Calculated properties

When GaAlP2 (space group #115) is calculated with DFT-PBE (remark: doubtful), the me* is 0.35 m_0. In experiments on InGaP2 (alloy, F-43m), the electron mass is 0.092 m_e (film, optically detected cyclotron resonance). We ran AM05 on CuAu-type InGaP2 (+1% equibiaxial strain in (001)) and found that its me* is 0.08 m_0. When cristobalite-type boron phosphate ((100) biaxial strain, ε∥ = +3%, ε⊥ = 0) is calculated with GLLB-SC, the me* is 0.61 m_0. We ran LDA (VWN) on BeZnS2 (space group #156) (uniaxial ε_[0001] = +3%, ε⊥ = 0) and found that its me* is 0.23 m_0. We ran DFT (LDA) on cubic barium fluoride (space group #225) (uniaxial [110] strain of -1.5%) and found that its me* is 0.48 m_0. We ran r2SCAN+rVV10 on LiYSe2 (space group R-3m) and found that its me* is 0.43 m_0. When LiO3Br (space group #160) is calculated with DFT-PBEsol, the me* is 0.82 m_0. When SrGaGeH (space group #156) is calculated with DFT-PBE, the me* is 0.03 m_0. We ran DFT-PBEsol on rock-salt MgS (space group Fm-3m) and found that its me* is 0.34 m_0. When BGaP2 (space group #160) is calculated with DFT (r2SCAN), the me* is 0.31 m_0. When InAlN2 (space group #160) (+1.5% equibiaxial strain in (0001)) is calculated with DFT-PBE, the me* is 0.13 m_0. We ran LDA+U on spinel zinc silicate and found that its me* is 0.33 m_0. Experimentally, SiC (F-43m) has an electron mass of 0.32 m_e (3C, conductivity). When 3C-SiC (space group F-43m) is calculated with DFT-PBE (remark: doubtful: the result may have an error that comes from the set-up or the analysis), the me* is 0.29 m_0. We ran PBE+D4 on rock-salt CsH (space group Fm-3m) and found that its me* is 0.45 m_0. When InAl2BN4 (space group #111) (uniaxial ε_[001] = +2%, ε⊥ = 0) is calculated with GLLB-SC, the me* is 0.27 m_0. Measurements on BP (zincblende, F-43m) find an electron mass of 0.67 m_e (300 K). When wurtzite boron phosphide (space group #186) is calculated with PBE+D3(BJ), the me* is 0.35 m_0.